Simulation summary

According to MACE-MPA-0 (machine-learned potential), KAs2 in Fd-3m has a shear modulus (Hill average) of 19.34 GPa, a Young's modulus (Hill average) of 51.56 GPa, an elastic constant C11 of 77.05 GPa, an elastic constant C12 of 38.78 GPa, an elastic constant C44 of 19.47 GPa and a Poisson's ratio (Hill average) of 0.333.

At the MACE-MPA-0 (machine-learned potential) level, Ba2PbSn3O9 in P4/mmm shows a shear modulus (Hill average) of 80.72 GPa, a Young's modulus (Hill average) of 202.1 GPa, an elastic constant C11 of 243.6 GPa, an elastic constant C12 of 82.25 GPa, an elastic constant C13 of 80.46 GPa and an elastic constant C33 of 249.2 GPa.

According to PET-OMat-S (machine-learned potential), LaFe5 in P6/mmm has a shear modulus (Hill average) of 43.95 GPa, a Young's modulus (Hill average) of 113.6 GPa, an elastic constant C11 of 133.8 GPa, an elastic constant C12 of 56.82 GPa, an elastic constant C13 of 69.71 GPa and an elastic constant C33 of 167.4 GPa.

According to MACE-MPA-0 (machine-learned potential), In4PAsSb2 in I-4 has a shear modulus (Hill average) of 18.44 GPa, a Young's modulus (Hill average) of 48.80 GPa, an elastic constant C11 of 60.42 GPa, an elastic constant C12 of 39.16 GPa, an elastic constant C13 of 38.79 GPa and an elastic constant C33 of 59.32 GPa.

According to r²SCAN+D3(BJ)-ATM+SOC, MoSTe in P6_3mc has a shear modulus (Hill average) of 35.41 GPa, a Young's modulus (Hill average) of 85.67 GPa, an elastic constant C11 of 173.2 GPa, an elastic constant C12 of 40.95 GPa and an elastic constant C13 of 11.61 GPa.

At the PET-OMat-S (machine-learned potential) level, MgCdPbGeO6 in R3 shows a shear modulus (Hill average) of 62.08 GPa, a Young's modulus (Hill average) of 161.6 GPa, an elastic constant C11 of 248.2 GPa, an elastic constant C12 of 108.3 GPa, an elastic constant C13 of 80.75 GPa and an elastic constant C33 of 200.1 GPa.

At the MACE-MPA-0 (machine-learned potential) level, L12-ordered Fe3Pt shows a shear modulus (Hill average) of 47.99 GPa, a Young's modulus (Hill average) of 131.4 GPa, an elastic constant C11 of 191.6 GPa, an elastic constant C12 of 155.9 GPa, an elastic constant C44 of 90.75 GPa and a Poisson's ratio (Hill average) of 0.369.

According to PET-OMat-S (machine-learned potential), ordered Zr0.5Ti4.5Ge3 in Amm2 has a shear modulus (Hill average) of 77.59 GPa, a Young's modulus (Hill average) of 192.6 GPa, a Poisson's ratio (Hill average) of 0.241, a longitudinal speed of sound in a polycrystal of 6.156 km/s, a transverse speed of sound in a polycrystal of 3.594 km/s and an elastic Debye temperature of 465.7 K.

At the PET-MAD-S 1.6 (machine-learned potential) level, ordered LiIn0.5Al0.5Se2 in I-4 shows a shear modulus (Hill average) of 17.60 GPa, a Young's modulus (Hill average) of 45.37 GPa, an elastic constant C11 of 49.70 GPa, an elastic constant C12 of 24.07 GPa, an elastic constant C13 of 30.84 GPa and an elastic constant C33 of 53.04 GPa.

According to DFT-LDA, ordered Sn0.25Si0.75 in P3m1 has a shear modulus (Hill average) of 48.80 GPa, a Young's modulus (Hill average) of 121.2 GPa, an elastic constant C11 of 147.6 GPa, an elastic constant C12 of 50.40 GPa, an elastic constant C13 of 31.34 GPa and an elastic constant C33 of 182.8 GPa.

At the MACE-MPA-0 (machine-learned potential) level, Li4H3O3I in P21/m shows a shear modulus (Hill average) of 7.98 GPa, a Young's modulus (Hill average) of 21.01 GPa, a Poisson's ratio (Hill average) of 0.316, a longitudinal speed of sound in a polycrystal of 3.713 km/s, a transverse speed of sound in a polycrystal of 1.925 km/s and an elastic Debye temperature of 263.6 K.

At the PET-OMat-S (machine-learned potential) level, W3VGeSi7 in Cm shows a shear modulus (Hill average) of 149.3 GPa, a Young's modulus (Hill average) of 357.3 GPa, a Poisson's ratio (Hill average) of 0.197, a longitudinal speed of sound in a polycrystal of 6.705 km/s, a transverse speed of sound in a polycrystal of 4.120 km/s and an elastic Debye temperature of 565.5 K.

According to SevenNet-l3i5 (machine-learned potential), LiCuI2 in P4/mmm has a shear modulus (Hill average) of 11.48 GPa, a Young's modulus (Hill average) of 30.93 GPa, an elastic constant C11 of 55.70 GPa, an elastic constant C12 of 19.54 GPa, an elastic constant C13 of 28.67 GPa and an elastic constant C33 of 40.30 GPa.

At the PET-OMat-S (machine-learned potential) level, TaVMoO8 in P1 (P1 order with 100% unlike pairs) shows a shear modulus (Hill average) of 53.48 GPa, a Young's modulus (Hill average) of 135.8 GPa, a highest zone-centre vibration of the computed cell of 983.5 cm⁻¹, an energy relative to the Cm order of 4.203 meV/atom, a Poisson's ratio (Hill average) of 0.270 and a longitudinal speed of sound in a polycrystal of 5.834 km/s.

According to MACE-MPA-0 (machine-learned potential), WCrO6 in P4/mmm has a shear modulus (Hill average) of 86.87 GPa, a Young's modulus (Hill average) of 215.0 GPa, an elastic constant C11 of 420.3 GPa, an elastic constant C12 of 28.54 GPa, an elastic constant C13 of 6.42 GPa and an elastic constant C33 of 318.6 GPa.

As measured, ZrFe2 (Fd-3m) has a shear modulus of 75.6 GPa (C15 Laves, polycrystal, corrected for porosity, ultrasonic pulse-echo), a Young's modulus of 186 GPa (polycrystal, sound velocities) and a Poisson's ratio of 0.26 (polycrystal, derived from the sound-velocity E and G of Okada et al.). According to SevenNet-0 (machine-learned potential), C15 ZrFe2 in Fd-3m has a shear modulus (Hill average) of 53.84 GPa, a Young's modulus (Hill average) of 143.9 GPa, an elastic constant C11 of 210.3 GPa, an elastic constant C12 of 115.4 GPa, an elastic constant C44 of 58.57 GPa and a Poisson's ratio (Hill average) of 0.337.

According to PET-MAD-S 1.6 (machine-learned potential), W2MoSe9 in Cmmm has a shear modulus (Hill average) of 23.51 GPa, a Young's modulus (Hill average) of 62.92 GPa, a Poisson's ratio (Hill average) of 0.338, a longitudinal speed of sound in a polycrystal of 4.313 km/s, a transverse speed of sound in a polycrystal of 2.133 km/s and an elastic Debye temperature of 225.8 K.

At the PET-OMat-S (machine-learned potential) level, SrSbFeMnO6 in R3 shows a shear modulus (Hill average) of 62.73 GPa, a Young's modulus (Hill average) of 159.6 GPa, an elastic constant C11 of 225.0 GPa, an elastic constant C12 of 106.9 GPa, an elastic constant C13 of 56.97 GPa and an elastic constant C33 of 177.1 GPa.

According to CHGNet 0.3.0 (machine-learned potential), In2MoO6 in P4_2/mnm has a shear modulus (Hill average) of 41.79 GPa, a Young's modulus (Hill average) of 113.3 GPa, an elastic constant C11 of 149.9 GPa, an elastic constant C12 of 114.9 GPa, an elastic constant C13 of 104.1 GPa and an elastic constant C33 of 255.2 GPa.

According to SevenNet-0 (machine-learned potential), Ta3VC4 in Pm-3m (on the lattice of Hf3VC4) has a shear modulus (Hill average) of 91.99 GPa, a Young's modulus (Hill average) of 242.2 GPa, an elastic constant C11 of 386.8 GPa, an elastic constant C12 of 136.3 GPa, an elastic constant C44 of 74.68 GPa and a Poisson's ratio (Hill average) of 0.316.

At the SevenNet-l3i5 (machine-learned potential) level, Pb3SnTi2O9 in P4mm shows a shear modulus (Hill average) of 19.76 GPa, a Young's modulus (Hill average) of 53.85 GPa, an elastic constant C11 of 169.7 GPa, an elastic constant C12 of 85.36 GPa, an elastic constant C13 of 47.87 GPa and an elastic constant C33 of 47.74 GPa.

At the PET-OMat-S (machine-learned potential) level, Zr3Ti2Ge3 in P63/mcm shows a shear modulus (Hill average) of 72.53 GPa, a Young's modulus (Hill average) of 181.7 GPa, an elastic constant C11 of 242.1 GPa, an elastic constant C12 of 112.1 GPa, an elastic constant C13 of 42.15 GPa and an elastic constant C33 of 232.6 GPa.

At the DFT (PBEsol) level, RbNbO3 in Pm-3m (on the lattice of KNbO3) shows a shear modulus (Hill average) of 132.3 GPa, a Young's modulus (Hill average) of 329.3 GPa, an elastic constant C11 of 451.1 GPa, an elastic constant C12 of 96.71 GPa and an elastic constant C44 of 108.7 GPa.

At the PET-OMAD-S+D3(BJ) (machine-learned potential) level, ordered Mg0.25Cd0.375Hg0.375S in P222 shows a shear modulus (Hill average) of 15.49 GPa, a Young's modulus (Hill average) of 42.97 GPa, a Poisson's ratio (Hill average) of 0.387, a longitudinal speed of sound in a polycrystal of 3.916 km/s, a transverse speed of sound in a polycrystal of 1.684 km/s and an elastic Debye temperature of 197.4 K.

According to PET-OMat-S (machine-learned potential), LuFe2B2C in I4/mmm has a shear modulus (Hill average) of 83.18 GPa, a Young's modulus (Hill average) of 215.6 GPa, an elastic constant C11 of 268.1 GPa, an elastic constant C12 of 160.7 GPa, an elastic constant C13 of 86.77 GPa and an elastic constant C33 of 380.9 GPa.

According to MACE-MPA-0 (machine-learned potential), Mn2Fe4CdPb in R-3m has a shear modulus (Hill average) of 26.39 GPa, a Young's modulus (Hill average) of 73.30 GPa, an elastic constant C11 of 183.6 GPa, an elastic constant C12 of 84.68 GPa, an elastic constant C13 of 60.49 GPa and an elastic constant C33 of 209.2 GPa.

At the PET-MAD-S 1.6 (machine-learned potential) level, ScGaN2 in P3m1 shows a shear modulus (Hill average) of 61.39 GPa, a Young's modulus (Hill average) of 162.6 GPa, an elastic constant C11 of 252.1 GPa, an elastic constant C12 of 111.6 GPa, an elastic constant C13 of 115.6 GPa and an elastic constant C33 of 204.1 GPa.

At the MACE-MPA-0 (machine-learned potential) level, RbMg2AsSe in I-4m2 shows a shear modulus (Hill average) of 6.31 GPa, a Young's modulus (Hill average) of 17.73 GPa, an elastic constant C11 of 48.68 GPa, an elastic constant C12 of 27.97 GPa, an elastic constant C13 of 18.09 GPa and an elastic constant C33 of 56.09 GPa.

According to PET-OMAD-S (machine-learned potential), Sn6C5Ge in Pmm2 has a shear modulus (Hill average) of 64.97 GPa, a Young's modulus (Hill average) of 162.4 GPa, a Poisson's ratio (Hill average) of 0.250, a Vickers hardness (empirical estimate) of 9.810 GPa, a longitudinal speed of sound in a polycrystal of 5.406 km/s and a transverse speed of sound in a polycrystal of 3.123 km/s.

At the MACE-MPA-0 (machine-learned potential) level, NiMn2Zn in P4/mmm shows a shear modulus (Hill average) of 47.03 GPa, a Young's modulus (Hill average) of 126.0 GPa, an elastic constant C11 of 227.1 GPa, an elastic constant C12 of 32.51 GPa, an elastic constant C13 of 131.0 GPa and an elastic constant C33 of 150.9 GPa.

At the MACE-MPA-0+D3(BJ) (machine-learned potential) level, Zr3Si3N8 in Pm shows a shear modulus (Hill average) of 19.42 GPa, a Young's modulus (Hill average) of 55.43 GPa, a Poisson's ratio (Hill average) of 0.427, a longitudinal speed of sound in a polycrystal of 6.084 km/s, a transverse speed of sound in a polycrystal of 2.171 km/s and an elastic Debye temperature of 308.2 K.

According to PBE+SOC, MgS in F-43m has a shear modulus (Hill average) of 19.12 GPa, a Young's modulus (Hill average) of 51.20 GPa, an elastic constant C11 of 67.28 GPa, an elastic constant C12 of 45.80 GPa and an elastic constant C44 of 28.12 GPa.